First-principles data

r2SCAN+D3(BJ) predicts that CO2 (R-3c) has a lowest optical phonon at the zone centre (negative if imaginary) of 23.10 cm⁻¹.
PBEsol gives Ti4GaGe (P-6m2) (on the lattice of Ti4GaSn) a lowest optical phonon at the zone centre (negative if imaginary) of 109.6 cm⁻¹.
When unstrained WS2 (P63/mmc) is measured, the thermal conductivity is 53 W/(m K) (bilayer) and the thermal conductivity is 124 W/(m K) (in the basal plane, 295 K). rev-vdW-DF2 predicts that 3R-WS2 (R3m) (under biaxial strain of +4.5% in the (0001) plane) has a lowest optical phonon at the zone centre (negative if imaginary) of 276.2 cm⁻¹, a mean lattice thermal conductivity at 300 K of 77.14 W/(m K), a lattice thermal conductivity across the c axis at 300 K of 113.9 W/(m K) and a mean lattice thermal conductivity at 300 K with a single isotope of each element of 97.11 W/(m K).
HSE06+D3 gives Li2H6PtO6 (P-3) (under biaxial strain of -2.25% in the (0001) plane, other dimensions fixed) a lowest optical phonon at the zone centre (negative if imaginary) of 178.8 cm⁻¹.
MACE-MPA-0 (machine-learned potential) predicts that Ta3Al5 (Fmm2) has a lowest optical phonon at the zone centre (negative if imaginary) of 88.57 cm⁻¹.
r²SCAN gives In2Al (C2/m) a lowest optical phonon at the zone centre (negative if imaginary) of 33.53 cm⁻¹.
r²SCAN gives Sn2STe (R-3m) a lowest optical phonon at the zone centre (negative if imaginary) of -81.16 cm⁻¹.
PBEsol gives Ta3Ti3CN2 (P3m1) a lowest optical phonon at the zone centre (negative if imaginary) of 38.59 cm⁻¹, a resistivity from phonons at 300 K (in the basal plane) of 81.56 μΩ cm, a resistivity from phonons at 300 K (along c) of 98.34 μΩ cm, an electron-phonon coupling constant λ of 0.794 and an electrons' mean free path at 300 K of 3.050 nm.
PET-OMat-S (machine-learned potential) gives CdGa2S4 (P-42m) a lowest optical phonon at the zone centre (negative if imaginary) of 71.76 cm⁻¹.
r²SCAN predicts that Ti4Ni4In2BiSb (I-4) (under biaxial strain of -0.5% in the (001) plane) has a lowest optical phonon at the zone centre (negative if imaginary) of 91.03 cm⁻¹.
PET-OMat-S (machine-learned potential) gives GeS2 (I-42d) (under biaxial strain of +1.5% in the (001) plane) a lowest optical phonon at the zone centre (negative if imaginary) of 84.49 cm⁻¹.
vdW-DF-cx predicts that B2 CoAl (Pm-3m) (applied [110]–[001] shear of +3.6%) has a lowest optical phonon at the zone centre (negative if imaginary) of 313.2 cm⁻¹.
SevenNet-l3i5 (machine-learned potential) gives SrMgZnAl2 (Imm2) a lowest optical phonon at the zone centre (negative if imaginary) of 80.31 cm⁻¹.
As measured, Zn2GeO4 (R-3) at ambient pressure has a refractive index of 1.802 (at 589 nm, greatest principal value). PBEsol predicts that Zn2GeO4 (I-42d) (under an applied pressure of 9 GPa) has a lowest optical phonon at the zone centre (negative if imaginary) of 74.53 cm⁻¹, a mean electronic relative permittivity of 4.024, a long-wavelength refractive index (mean over directions) of 2.006 and a birefringence (extraordinary less ordinary index) of -0.024.
r²SCAN predicts that PbCdSn2Te4 (P2/m) (ε_[001] = -1.6%, uniaxial) has a lowest optical phonon at the zone centre (negative if imaginary) of 15.08 cm⁻¹.
PBEsol predicts that InSe (I4/mmm) has a lowest optical phonon at the zone centre (negative if imaginary) of 51.62 cm⁻¹.
HSE12s+SOC predicts that Ag2ZrP2 (P-3m1) has a lowest optical phonon at the zone centre (negative if imaginary) of 77.47 cm⁻¹.
PBEsol predicts that HfZn3Ga3 (R-3m) has a lowest optical phonon at the zone centre (negative if imaginary) of 54.28 cm⁻¹, a resistivity from phonons at 300 K (in the basal plane) of 18.41 μΩ cm, a resistivity from phonons at 300 K (along c) of 26.03 μΩ cm, an electron-phonon coupling constant λ of 0.389 and an electrons' mean free path at 300 K of 9.614 nm.
PET-MAD-S 1.6 (machine-learned potential) predicts that CaRh3SiGe (P-6m2) has a lowest optical phonon at the zone centre (negative if imaginary) of 95.00 cm⁻¹.
PBEsol predicts that Cd3GeN (Pm-3m) (in the Mg3GeN lattice) has a lowest optical phonon at the zone centre (negative if imaginary) of -35.85 cm⁻¹.
r2SCAN+D3(BJ) predicts that GaSF (R3m) (at 2 GPa) has a lowest optical phonon at the zone centre (negative if imaginary) of 111.5 cm⁻¹.
PET-OMAD-S (machine-learned potential) gives Ba2CuSi (R3m) a lowest optical phonon at the zone centre (negative if imaginary) of 55.08 cm⁻¹.
PET-OMAD-S (machine-learned potential) predicts that Zr6Al2GaC3 (C2/m) (under biaxial strain of -3% in the (001) plane, other dimensions fixed) has a lowest optical phonon at the zone centre (negative if imaginary) of 102.2 cm⁻¹.
r2SCAN+rVV10 predicts that PbBr3 (C2/m) (+3.38% shear strain between [100] and [010]) has a lowest optical phonon at the zone centre (negative if imaginary) of 27.61 cm⁻¹.
HSE06+D3 predicts that Br2ICl (C2/m) has a lowest optical phonon at the zone centre (negative if imaginary) of -78.58 cm⁻¹.
HSE06 predicts that SrCu2SiSe2Te2 (C2) (in the BaCu2SiSe2Te2 lattice) has a lowest optical phonon at the zone centre (negative if imaginary) of 44.16 cm⁻¹.
PBEsol predicts that Pd7Sn (Fm-3m) has a lowest optical phonon at the zone centre (negative if imaginary) of 79.61 cm⁻¹, an electron-phonon coupling constant λ of 0.226 and an electrons' mean free path at 300 K of 6.107 nm.
HSE06 gives HfS (P6_3/mmc) a lowest optical phonon at the zone centre (negative if imaginary) of 124.7 cm⁻¹.
SevenNet-l3i5 (machine-learned potential) gives Nb2SiSb3 (P-4m2) a lowest optical phonon at the zone centre (negative if imaginary) of 70.52 cm⁻¹.
PET-MAD-S 1.6+D3(BJ) (machine-learned potential) predicts that Mg2Cd3S2Te3 (Imm2) has a lowest optical phonon at the zone centre (negative if imaginary) of 31.77 cm⁻¹.
PBEsol predicts that W4GeSi7 (P4mm) has a lowest optical phonon at the zone centre (negative if imaginary) of 135.9 cm⁻¹, a resistivity from phonons at 300 K (in the basal plane) of 14.86 μΩ cm, a resistivity from phonons at 300 K (along c) of 9.737 μΩ cm, an electron-phonon coupling constant λ of 0.099 and an electrons' mean free path at 300 K of 38.15 nm.
PET-OMat-S (machine-learned potential) gives Mn2InGa (P4/mmm) a lowest optical phonon at the zone centre (negative if imaginary) of 96.37 cm⁻¹.